Calculated properties

ordered Ge<sub>0.25</sub>Si<sub>0.75</sub>O<sub>2</sub> (P2/m)
functional: PET-OMAD-S (machine-learned potential)
mean atomic volume: 8.2 A^3/atom

Hf<sub>2</sub>ZrO<sub>6</sub> (hafnium zirconium oxide) (P-3m1), pressure: 15 GPa
functional: DFT-PBE
mean atomic volume: 10.4 A^3/atom

orthorhombic tridymite (SiO2) (C2221)
functional: DFT-PBE
mean atomic volume: 15.7 A^3/atom
experimental value: volume 15.08 Å³/atom (diffraction)

rhombohedral Sb2Se3 (R-3m)
functional: vdW-DF2
mean atomic volume: 32.0 A^3/atom
experimental value: Sb2Se3 (Pnma): volume 26.92 Å³/atom (diffraction)

Ba<sub>3</sub>Al<sub>2</sub>Si<sub>2</sub> (barium aluminum silicide) (Immm)
functional: DFT-PBEsol
mean atomic volume: 30.4 A^3/atom
experimental value: volume 29.86 Å³/atom (diffraction)

Co<sub>4</sub>GaGe<sub>3</sub> (cobalt gallium germanide) (Pmc2<sub>1</sub>), pressure: 3 GPa
functional: PET-OMat-S (machine-learned potential)
mean atomic volume: 13.1 A^3/atom

ordered In<sub>0.25</sub>Ga<sub>0.5</sub>Al<sub>0.25</sub>S (P3m1)
functional: PBE+D3(BJ)
mean atomic volume: 22.7 A^3/atom

SiGe (Pmma)
functional: DFT-PBEsol
mean atomic volume: 21.3 A^3/atom